First-principles data

trigonal HfTi₂C₂ [P3m1], pressure: 5 GPa by LAK -> DOS near E_F (about ±0.2 eV) 0.336 states/eV per atom
monoclinic MgSrO₄ [C2/m], pressure: 12 GPa by hybrid DFT (HSE06) -> calculated energy band gap 4.08 eV
cubic Cu₃Ga [Fm3̄m] by RPA@r2SCAN -> formation energy -0.11 eV per atom
Ga4Al2PSb5 [R3], -1.5% biaxial strain in the (10-10) plane by SevenNet-0 (machine-learned potential) -> energy difference ΔE with respect to the unstrained lattice 2.794 meV/atom, average in-plane stress (σ_xx + σ_yy)/2 (tensile > 0) -1.046 GPa
AgZnBi [C2/m], +2.4% biaxial strain in the (010) plane by TM -> DOS near E_F (about ±0.2 eV) 0.271 states/eV per atom
trigonal WMo₃Se₃Te₅ [P3m1] by HSEsol -> calculated energy band gap 0.52 eV
Y3Rh2PdIn3 [P-62m] by PET-OMAD-S (machine-learned potential) -> bulk elastic modulus 99 GPa
tetragonal Sr₄Hf₃O₁₀ [I4/mmm], under biaxial strain of -1% in the (110) plane by hybrid DFT (HSE06) -> calculated minimum vertical band gap 5.498 eV
rhombohedral LiSc₂NbO₆ [R3] by DFT (r2SCAN) (remark: doubtful) -> conduction-band effective mass 2.53 m_e
tetragonal V₂FeIr₉ [P4/mmm] by DFT-PBEsol (remark: not the ground state; without LO-TO splitting) -> top zone-centre optical mode 266 cm-1
stannite Cu₂HgSnSe₄ [I4̄2m], under biaxial strain of +1% in the (001) plane by PET-OMat-S (machine-learned potential) -> cell volume per atom 25.6 A^3/atom [expt.: unstrained Cu2HgSnSe4 (I-42m): volume = 24.25 Å³/atom (diffraction)]
tetragonal Mo₄Al [I4/m] by EAM (force field) -> G_Hill 86.49 GPa, E_VRH 223.7 GPa, C11 292.3 GPa, C12 125.1 GPa, C13 117.8 GPa, C33 314.3 GPa